First-principles data

Sr2PbHfO6 (space group Fm-3m) | r2SCAN meta-GGA (remark: doubtful) | reciprocal of the direction-averaged inverse hole effective mass 1.261 m₀
Hg2Ge (space group Fm-3m) | r2SCAN meta-GGA | formation enthalpy 0.27 eV/atom
SnHfSe2Te2, sheet, -3% in-plane biaxial strain | RPBE | average DOS within approximately ±0.2 eV of the Fermi level 0.248 states/eV per atom
sodium iron oxide (NaFeO2) (space group R-3m, no. 166), antiferromagnetic order between adjacent (11-20) planes | WC (remark: doubtful) | average DOS within approximately ±0.4 eV of the Fermi level 0.651 states/eV per atom
3C-AlN, +1.6% (110) biaxial strain | PET-OMAD-S (machine-learned potential) | volume 10.7 Å^3/atom [lab value: unstrained AlN (P63mc): volume 10.43 Å³/atom (diffraction)]
Cu3S2Se (space group P3m1), at 3 GPa | DFT (PBEsol) | bulk modulus B_0 105 GPa
scandium indium oxide (ScInO3) (space group R32, no. 155), +1% (0001) biaxial strain | DFT-LDA | calculated band gap 2.72 eV
Ruddlesden-Popper Sr3Fe2O6 (space group I4/mmm), +2.4% biaxial strain in the (110) plane | DFT (PBE) (remark: doubtful) | average DOS within approximately ±0.4 eV of the Fermi level 0.329 states/eV per atom | spin polarization near the Fermi level -59.41 %
Co2NiAl (space group C2/m) | DFT (PBE) (remark: doubtful: it includes the strain energy of another functional's geometry) | formation enthalpy -0.17 eV/atom
Zn2SeS (space group P-4m2, no. 115), +2% (001) biaxial strain | DFT (PBE) | volume 22.0 Å^3/atom
Sr2CsAsI2 (space group P-6m2, no. 187) | DFT (PBE) | calculated minimum direct energy gap 0.669 eV
MnFe2Ni3 (space group P4/mmm), +1% biaxial strain in the (001) plane, other dimensions held | MEAM (force field) | strain energy per atom 2.783 meV/atom | direction-averaged in-plane stress σ_ip (positive for tension) 3.755 GPa
GeSi2N4 (space group Pm), -1.2% biaxial strain in the (100) plane | DFT (PBEsol) | reciprocal of the direction-averaged inverse hole effective mass 1.381 m₀
Mg3SeTe2 (space group P-6m2, no. 187) | HSE03 | calculated minimum direct energy gap 1.682 eV
Co6Fe3GeSi2 (space group P-3m1, no. 164) | DFT (PBE) | average DOS within approximately ±0.4 eV of the Fermi level 0.626 states/eV per atom | spin polarization near the Fermi level -40.35 % | highest spin moment of any atom 2.969 μ_B
dhcp Pd (space group P6_3/mmc, no. 194) | EAM (force field) (remark: doubtful) | energy per atom referenced to the I4/mmm structure -24.29 meV/atom